DFT results

Formula, Symmetry, Method, Cell volume per atom [Å3/atom], expt.
Ra4Nb6O13, I4mm, r²SCAN, 14.7, -
As2S9, "R-3c, #167", r2SCAN+rVV10, 28.8, -
stannous oxide (SnO), "P6_3mc, #186", r²SCAN, 21.7, "SnO (P4/nmm): volume 18.13 Å³/atom (296 K, diffraction)"
mercury telluride HgTe2, "P3_221, #154", r2SCAN+rVV10, 32.2, -
Sr4HfIr2TaO12, R-3, r²SCAN, 12.8, -
aluminium sulfide (Al2S3), "Pbcn, #60", GGA-PBEsol, 16.6, -
NaGeTaO5, "C2/c, #15", SCAN, 12.7, volume 12.84 Å³/atom (diffraction)
lutetium copper sulfide LuCuS2, "P6_3mc, #186", r²SCAN, 19.4, LuCuS2 (Pnma): volume 20.06 Å³/atom (diffraction)
Sr-Ni-Al compound SrNi7Al8, "P4/mmm, #123", r²SCAN, 14.1, -
SrCuZnGaS4, "P3_1, #144", r²SCAN, 21.2, -
Ca3UO4(CO3)2, "P2_1/c, #14", HSE, 12.3, -
Ga8Al7Ge2SiAs14, "Fmm2, #42", r²SCAN, 22.8, -
Mg2In12Sn10PTe23, "Imm2, #44", r2SCAN+rVV10, 29.8, -
lead indium oxide PbIn15O24, "P-1, #2", HSE, 13.2, -
UAuSn, P63mc, r²SCAN, 24.6, -
CaPbFeGaO5, "P2_12_12_1, #19", r2SCAN+U, 13.2, -